Computed values

When the lanthanum silicide La5Si3 (I4/mcm, no. 140) is calculated with optB88-vdW, the volume is 27.8 Å^3/atom. In experiments on it, the volume is 28.05 Å³/atom (diffraction).

We ran DFT (r2SCAN) on D022 VAl3 (I4/mmm) and found that its formation energy is -0.34 eV atom⁻¹. As measured, it has a formation enthalpy of -111 kJ/mol, or -0.288 eV per atom (at 298 K, by calorimetry).

We ran HSE06+D3 on rutile SnO2 and found that its ion-clamped dielectric constant is 3.84. Experimentally, it has an electronic permittivity of 4.1 (approximate value).

When Ba3V4O13 (C2/c) is calculated with HSE06+D3, the volume is 16.3 Å^3/atom. Measurements on it find a volume of 16.68 Å³/atom (diffraction).